Al12K3N10O4 (I-4m2) by r2SCAN+rVV10 → calculated band gap 0.0 eV
IrS6Sc3 (Fdd2) by r2SCAN+rVV10 → calculated band gap 1.6 eV
GeSi7 (Pmma) by hybrid DFT (HSE06) → calculated band gap 1.0 eV
Si7C7H (P-3m1) by hybrid DFT (HSE06) → calculated band gap 2.7 eV
Ba6CaNi2O18W3 (P-3m1) by hybrid DFT (HSE06) → calculated band gap 4.2 eV
Ag3Zn (Pm-3m) by DFT (r2SCAN) → calculated band gap 0.0 eV
Bi4Si3O12 (I-43d) by hybrid DFT (HSE06) → calculated band gap 5.3 eV; vs expt.: optical gap 4.35 eV (single crystal, transmission cut-off wavelength)
B9Cr2P13 (R3m) by hybrid DFT (HSE06) → calculated band gap 0.8 eV